{"compound": "BiSb3Se2Te4", "space_group": "Cm", "method": "LDA", "conduction-band effective mass [m_e]": 0.12}
{"compound": "Sn2PbGeSi4O16", "space_group": "Cm", "method": "PBEsol", "harmonic mean of the directional hole effective masses [m_e]": 1.572, "formation energy referenced to the Pm phases of SnGeSi2O8 and SnPbSi2O8 [meV per atom]": 7.506}
{"compound": "BP", "space_group": "P63/mmc", "system": "2D sheet, 2 monolayers", "method": "r2SCAN", "calculated band-gap energy [eV]": 0.60, "experimental value": "bulk BP (adamantine, F-43m): band gap = 2.0 eV (300 K)"}
{"compound": "Cd3F2Br3Cl", "space_group": "Fmm2", "method": "LAK", "remark": "doubtful: it includes the strain energy of another functional's geometry", "formation energy referenced to the I4/mmm phases of Cd3F2Br4 and Cd3F2Cl4 [meV per atom]": 0.886}
{"compound": "GaAs", "system": "slab cut parallel to the (110) plane, around 10 angstroms thick, outermost arsenic swapped out for phosphorus", "method": "LDA", "E_vac − E_CBM [eV]": 4.52}
{"compound": "O3-KCrS2", "method": "PBEsol", "average volume per atom [Å3/atom]": 19.6, "experimental value": "volume = 19.99 Å³/atom (diffraction)"}
{"compound": "HfZrO4(100)", "space_group": "Cmmm", "system": "3.4 Å thick film", "method": "PBEsol", "surface energy σ [J m⁻²]": 2.10}
{"compound": "2H-AlP(10-10)", "system": "13.5 Å thick film", "method": "PBEsol", "E_vac − E_CBM [eV]": 3.95}
{"compound": "MgZnSi2N4", "space_group": "Pc", "method": "HSE06@PBE", "calculated band-gap energy [eV]": 5.00}
{"compound": "MnIrBr6", "space_group": "C2/c", "method": "rev-vdW-DF2", "ΔEf [eV atom⁻¹]": -0.71}
{"compound": "Cu3Ni5", "space_group": "I4/mmm", "method": "r2SCAN", "remark": "doubtful", "mean density of states in a window of roughly ±0.4 eV centred on EF [states/eV per atom]": 0.988, "spin polarisation of the electronic states near the Fermi level [%]": -61.80}
{"compound": "WMoGeSi3", "space_group": "Amm2", "system": "neutral Ge vacancy defect, 36-atom supercell, referenced to the pure elements", "method": "PET-OMat-S (machine-learned potential)", "formation enthalpy [eV]": 1.46}
{"compound": "Ga3AlO6", "space_group": "R3", "system": "neutral O vacancy defect (site 1 of 2), 40-atom supercell, referenced to the pure elements", "method": "PBE", "formation enthalpy [eV]": 4.64}
{"compound": "β-quartz GeO2", "method": "r2SCAN", "remark": "doubtful: it includes the strain energy of another functional's geometry", "ΔEf [eV atom⁻¹]": -1.65, "experimental value": "GeO2 (phase not stated): formation enthalpy = -536.8 kJ/mol (298 K)"}
{"compound": "ferroelectric LiNbO3", "space_group": "R3c", "method": "r2SCAN", "harmonic mean of the directional hole effective masses [m_e]": 1.941}
{"compound": "SrCaMg4(10-10)", "space_group": "P63mc", "system": "5.5 Å thick film", "method": "PBEsol", "mean nearest-neighbour distance [Å]": 3.215, "z_max − z_min of the slab's atomic positions [Å]": 3.941, "minimum distance between any two atoms [Å]": 3.035}
{"compound": "Na3Cr3GeO8", "space_group": "P2/m", "system": "neutral interstitial H atom, 30-site supercell", "method": "PBE", "net spin magnetisation per cell [μ_B]": 5, "maximum spin magnetic moment on a single atom [μ_B]": 3.611}
{"compound": "SnSiGe2", "space_group": "R3m", "system": "Al at the Sn position, +3% biaxial strain in the (0001) plane (cubic {111}), 1 in 7 substituted", "method": "LDA", "mean density of states in a window of roughly ±0.4 eV centred on EF [states/eV per atom]": 0.152}
{"compound": "half-Heusler HfNiSn", "space_group": "F-43m", "system": "(110) surface, 10.8 Å film", "method": "PW91", "work function φ [eV]": 4.00}
{"compound": "Ge2N2O", "space_group": "Cmc21", "method": "HSE06@PBE", "calculated largest energy gap near the Fermi level [eV]": 3.848, "calculated HOMO-LUMO energy gap ΔEHL [eV]": 3.848}
{"compound": "Cd4SSeTe2(11-20)", "space_group": "R3m", "system": "8.8 Å thick film", "method": "r2SCAN", "mean nearest-neighbour distance [Å]": 2.641, "z_max − z_min of the slab's atomic positions [Å]": 7.612, "minimum distance between any two atoms [Å]": 2.482}
{"compound": "trigonal Te", "method": "WC", "calculated band-gap energy [eV]": 0.16, "experimental value": "band gap = 0.33 eV"}
{"compound": "HfO2(100)", "space_group": "C2/m", "system": "6.3 Å thick film", "method": "r2SCAN", "mean nearest-neighbour distance [Å]": 1.962, "z_max − z_min of the slab's atomic positions [Å]": 6.098, "minimum distance between any two atoms [Å]": 1.866}
{"compound": "zinc-blende GaSb", "space_group": "F-43m", "system": "Te substituting for Sb, 1 in 16", "method": "PBEsol", "length of lattice vector a [Å]": 6.140, "average of the 4 shortest interatomic distances from the doping site [Å]": 2.750, "change in average atomic volume [%]": 1.404}